First-principles data

crystal, space group, system, measured, method, remark, result
orthorhombic YAuOS, Cmme, -, -, GW (G0W0@HSE06), -, calculated lowest direct bandgap 1.017 eV
monoclinic PdSnSeS₂, C2/m, -, -, HSE06, -, calculated lowest direct bandgap 2.255 eV
CdPSeS2, C2/m, -, -, HSE06+D3, -, calculated lowest direct bandgap 3.109 eV
rhombohedral CdBi₂PbO₆, R3, -, -, ωB97X, -, calculated lowest direct bandgap 7.767 eV
CuInSe2, P-4m2, -, CuInSe2 (I-42d): band gap 1.05 eV (optical absorption), HSE06, -, calculated lowest direct bandgap 0.691 eV
monoclinic K₂Na₂SnO₄, C2/m, -, -, HSE06, -, calculated lowest direct bandgap 2.720 eV
rhombohedral Sb₃Ga₂As₅, R3m, -, -, r2SCAN, doubtful: it relaxed to a cell whose proportions differ from the given one's by over 8%, calculated lowest direct bandgap 0.365 eV
CuAgHgSnSe4, I-4, -, -, HSE06, -, calculated lowest direct bandgap 0.249 eV
monoclinic Ba₂SrPbSe₄, P2/m, ε_biax = +0.75% in the (001) plane, -, HSE06, -, calculated lowest direct bandgap 2.936 eV
tetragonal Rb₂MgSiO₄, I4̄2m, -, -, mBJ, -, calculated lowest direct bandgap 6.070 eV
monoclinic AuAsO₂, P2₁/m, ε_biax = -0.8% in the (001) plane, -, HSE06, -, calculated lowest direct bandgap 2.762 eV
rhombohedral Pb₄ZnS₃Se₂, R3m, -, -, AM05, -, calculated lowest direct bandgap 0.346 eV
In5AlP4As2, P3m1, -, -, r2SCAN+D3(BJ), -, calculated lowest direct bandgap 0.992 eV
tetragonal Li₂BaAsP, I4mm, -, -, HSE06, -, calculated lowest direct bandgap 1.040 eV
rhombohedral Ba₄SrTe₅, R3̄m, uniaxial strain ε = +1.2% along [0001], -, HSE06, -, calculated lowest direct bandgap 2.782 eV; E(ε) − E(0) 0.647 meV per atom; uniaxial stress σ (positive in tension) 0.413 GPa
cubic Zn₄OTe₃, P4̄3m, ε_biax = +1.5% in the (001) plane, -, HSE06, doubtful, calculated lowest direct bandgap 0.476 eV
orthorhombic Ge₂N₂O, Cmc2₁, ε_biax = +1.6% in the (001) plane, -, DD-RSH-CAM, -, calculated lowest direct bandgap 5.613 eV
tetragonal AgAlCl₄, I4̄, -, -, HSE06, -, calculated lowest direct bandgap 5.508 eV
rutile PbO₂, -, ε_biax = -1.2% in the (100) plane, -, QSGW, "doubtful: the step to a band edge, which was taken from another method's bands, may not hold here", calculated lowest direct bandgap 0.811 eV
MgCdZnS3, P3m1, -2.4% biaxial strain in the (0001) plane, -, HSE06, -, calculated lowest direct bandgap 2.677 eV
hexagonal LiAgSe, P6₃/mmc, -, -, N12-SX, -, calculated lowest direct bandgap 0.523 eV
rhombohedral LaIrH₆, R3̄m, -, -, HSE06, -, calculated lowest direct bandgap 4.053 eV
rhombohedral Mg₂Zn₅Se₇, R3m, -, -, HSE06, -, calculated lowest direct bandgap 2.587 eV
orthorhombic Rb₂K₃AuO₂Te, Pmm2, -, -, r2SCAN+D4, -, calculated lowest direct bandgap 1.584 eV
trigonal CdZn₃Se₃Te, P3m1, uniaxial strain ε = +1.5% along [112̄0], -, HSE06, -, calculated lowest direct bandgap 0.685 eV; E(ε) − E(0) 1.082 meV per atom; uniaxial stress σ (positive in tension) 0.882 GPa
monoclinic SiAs, C2/m, -, "band gap 1.45 eV (powder, diffuse reflectance)", rev-vdW-DF2, -, calculated lowest direct bandgap 0.995 eV
rhombohedral NaYIn₂I₆, R3, -, -, mTASK, -, calculated lowest direct bandgap 4.207 eV
monoclinic Cs₃RbLi₂P₂, Pm, uniaxial strain ε = -1.5% along [100], -, HSE06, -, calculated lowest direct bandgap 1.612 eV
wurtzite MgSe, P6₃mc, ε_biax = +1% in the (0001) plane, "unstrained MgSe (zinc blende, F-43m): band gap 4.05 eV (300 K)", HSE06, -, calculated lowest direct bandgap 3.521 eV
zinc-blende GaN, -, ε_biax = -1.6% in the (001) plane, "unstrained GaN (β, F-43m): band gap 3.23 eV (300 K, direct)", rMS-RPBEl, -, calculated lowest direct bandgap 1.718 eV
zinc-blende BeO, -, -, "BeO (wurtzite, P63mc): band gap 10.6 eV", HSE06, -, calculated lowest direct bandgap 9.531 eV
monoclinic Sr₂SiF₈, C2/m, uniaxial strain ε = +3% along [001], -, r2SCANh, -, calculated lowest direct bandgap 8.568 eV; E(ε) − E(0) 4.322 meV per atom; uniaxial stress σ (positive in tension) 3.202 GPa